First-principles data

- ordered GaSe0.5S0.5, two-dimensional crystal: HSE06 theoretical energy band gap 2.72 eV
- Hg2ZnTeS2 [Imm2], (100) surface, 8.6 Å film: HSE06 theoretical energy band gap 2.03 eV
- strontium copper oxide SrCu2O3 [Cmmm, #65], (100)-oriented surface, 9.8 Å thick film: WC theoretical energy band gap 0.00 eV
- Ge5Si [Imm2], (010) surface, 6.0 Å film, hydrogen-capped: HSE06@PBE theoretical energy band gap 1.98 eV
- ordered Si0.5Sn0.25Ge0.25 [P-4m2, #115]: HSE06@PBE theoretical energy band gap 0.67 eV
- NbVO5 [Cm]: PBEsol0 theoretical energy band gap 3.87 eV
- ordered GaTe0.5Se0.5 [P3m1, #156]: HSE06@PBE theoretical energy band gap 0.93 eV; vs expt.: GaTe0.5Se0.5 (alloy, monoclinic, C2/m): band gap 1.8 eV (nanostructure, photoluminescence)
- rubidium palladium chloride Rb2PdCl4 [P4/mmm, #123]: HSE06@PBE theoretical energy band gap 3.29 eV
- fluorite MgF2 [Fm-3m, #225]: GW (G0W0@PBE) theoretical energy band gap 10.11 eV; vs expt.: MgF2 (P42/mnm): optical gap 11.8 eV (single crystal)
- monoclinic HfO2, (001)-oriented surface, 7.8 Å thick film: HSE06@PBE theoretical energy band gap 6.10 eV; vs expt.: bulk HfO2 (monoclinic, P21/c): band gap 5.7 eV
- In2GaP3 [I-4m2], (100) surface, 4.1 Å film: HSE06@PBE theoretical energy band gap 2.24 eV
- SnGe4STe4 [R3m], (11-20) surface, 8.4 Å film: SCAN theoretical energy band gap 0.81 eV
- Pb4SnS5 [I4/mmm]: HSEsol theoretical energy band gap 0.41 eV; vs expt.: Pb0.8Sn0.2S (alloy, Pnma): band gap 1.22 eV (295 K, diffuse reflectance)
- Ga8Te3Se3S2 [Pm]: HSE06@PBE theoretical energy band gap 1.35 eV
- SrPbHfTiO6 [Pmmm, #47]: PBE theoretical energy band gap 2.17 eV
- InGa2P2Sb [P3m1, #156], (11-20)-oriented surface, 4.1 Å thick film: PBEsol theoretical energy band gap 1.56 eV
- HfSiO4 [F-43m, #216], (110)-oriented surface, 11.7 Å thick film: HSE06 theoretical energy band gap 1.89 eV; vs expt.: bulk HfSiO4 (amorphous): band gap 6.0 eV
- cubic TiS2 [Fd-3m, #227]: HSE06 theoretical energy band gap 0.26 eV; vs expt.: TiS2 (C6, P-3m1): optical gap 0.7 eV (298 K, Ti1+xS2, x near 0)
- MgSnN2 [P3m1], (11-20) surface, 8.6 Å film: vdW-DF2 theoretical energy band gap 0.24 eV; vs expt.: bulk MgSnN2 (alloy, Fm-3m): band gap 2.3 eV
- PbSnSTe [R3m, #160], (11-20)-oriented surface, 6.6 Å thick film: HSE06@PBE theoretical energy band gap 0.79 eV
- face-centered cubic Zn: r²SCAN theoretical energy band gap 0.00 eV; vs expt.: Zn (P63/mmc): band gap 0 eV (a metal, no gap)
- ordered Ga0.5Al0.5Sb [R3m, #160]: HSE06@PBE theoretical energy band gap 0.93 eV
- MgCdI4 [C2/m], sheet, 1 layer: PBE0@PBE theoretical energy band gap 3.98 eV
- rubidium platinum sulfide Rb2PtS2 [Immm, #71], (100)-oriented surface, 7.4 Å thick film: HSE06 theoretical energy band gap 0.00 eV
- CuAu-type NiPt, (110)-oriented surface, 7.7 Å thick film: PBE theoretical energy band gap 0.00 eV; vs expt.: bulk Pt0.5Ni0.5 (alloy, disordered fcc, Fm-3m): band gap 0 eV (a metal, no gap)
- hexagonal Na3Bi [P6_3/mmc, #194], (0001)-oriented surface, 8.4 Å thick film: HSE06 theoretical energy band gap 0.00 eV; vs expt.: Na3Bi (bilayer (two triple layers), (001) oriented, P63/mmc): band gap 0.41 eV (few layers, film, 2 layers, 5 K, scanning tunnelling spectroscopy)
- ordered InTe0.5Se0.5 [R3m, #160], two-dimensional crystal, 3 layers thick: r2SCAN+D4 theoretical energy band gap 0.89 eV
- alpha-cristobalite SiO2 [P41212], (100) surface, 7.6 Å film: PW91 theoretical energy band gap 5.52 eV; vs expt.: bulk SiO2 (quartz, P3121): band gap 9.0 eV (approximate)
- LiLaTi2O6 [P4/mmm]: PBEsol theoretical energy band gap 2.01 eV
- NbSi3C4 [R3m, #160], (11-20)-oriented surface, 7.8 Å thick film: r²SCAN theoretical energy band gap 0.00 eV
- zirconium tin platinum selenide Zr2SnPtSe8, two-dimensional crystal: HSE06 theoretical energy band gap 0.95 eV
- ZrS2 [Pca21]: LDA theoretical energy band gap 0.85 eV; vs expt.: ZrS2 (C6, P-3m1): band gap 1.68 eV (indirect)